C5H5ClIN in P21/m by PBEsol+D3(BJ) → calculated band-gap energy 1.9 eV
ZnSn2Se3 in Immm by PET-OMat-S (machine-learned potential) → bulk modulus B 51 GPa
Ba2ZnSeO6 in Fm-3m, +1.2% strain applied along the [001] axis by r²SCAN → crystal density 6.718 g/cm³, mean nearest-neighbour distance 2.063 angstrom, shortest O–X distance (X in the first shell) 1.834 angstrom, longest O–neighbour distance in the first coordination sphere 1.843 angstrom, mean transverse normal strain -0.471 %
B2 FeAl by GGA-PBEsol → density of states within about 0.2 eV of the Fermi energy 1.123 states/eV per atom, average v_F 3.144 10⁵ m/s, spin polarisation in the vicinity of the Fermi level -72.74 %, largest on-site spin moment 0.686 Bohr magnetons, energy relative to the Pnma phase -79.22 meV atom⁻¹ [observed: ordered moment = 0 μB (for Fe)]
PrAlH6 in R-3m by GGA-PBEsol → calculated band-gap energy 0.0 eV
Ni2In3 in P-3m1, -1.2% uniaxial strain along [0001] by SG4 → density of states within about 0.2 eV of the Fermi energy 0.343 states/eV per atom, uniaxial stress σ (positive in tension) -2.259 GPa
Sn in Cmcm, biaxially strained by -1.5% in the (001) plane by HSE → calculated lowest direct bandgap 0.462 eV, strain energy 4.898 meV atom⁻¹, avg. in-plane stress (+ = tension) -1.407 GPa [observed: unstrained Sn (α, Fd-3m): band gap = 0.0 eV (0 K)]
W3MoS7Te in P3m1 by HSE06+D3(BJ) → calculated lowest direct bandgap 1.338 eV
Au5Sn in C2/m by MACE-MPA-0 (machine-learned potential) → atomic volume 19 Å3/atom [observed: Au5Sn (R32): volume = 17.88 Å³/atom (diffraction)]
YInCl6 in C2 by HLE17 → photon energy at which the absorption coefficient reaches 10 μm⁻¹ 4.492 eV, reflectivity R(λ = 589 nm) 8.060 %, n at 589 nm 1.793, imaginary part of the refractive index at 589 nm 0.000, n at 193 nm 2.344, imaginary part of the refractive index at 193 nm 1.027
tetragonal Mn3Ga, P = 4 GPa by PBEsol+DMFT → highest long-lived on-site d-electron moment in the paramagnetic (PM) phase 2.454 Bohr magnetons, largest equal-time local magnetic moment of any d shell 2.956 Bohr magnetons
Pt7Al in Fm-3m by DFT-LDA → calculated band-gap energy 0.0 eV
NbW3S4Se4 in P-6m2, -3% equibiaxial strain in (0001), other strain components zero by rev-vdW-DF2 → density of states within about 0.4 eV of the Fermi energy 0.278 states/eV per atom, strain energy 29.02 meV atom⁻¹, avg. in-plane stress (+ = tension) -7.918 GPa
As2O2Te in I4/mmm by SevenNet-0 (machine-learned potential) (remark: doubtful: it relaxed to a cell whose proportions differ from the given one's by over 8%) → atomic volume 18 Å3/atom
Nb in Fd-3m by ADP (force field) → atomic volume 19 Å3/atom [observed: Nb (Im-3m): volume = 18.07 Å³/atom (diffraction)]
Mg8SeTe7 in Pmm2, +3% uniaxial strain along [010] by r2SCAN0 → calculated lowest direct bandgap 3.914 eV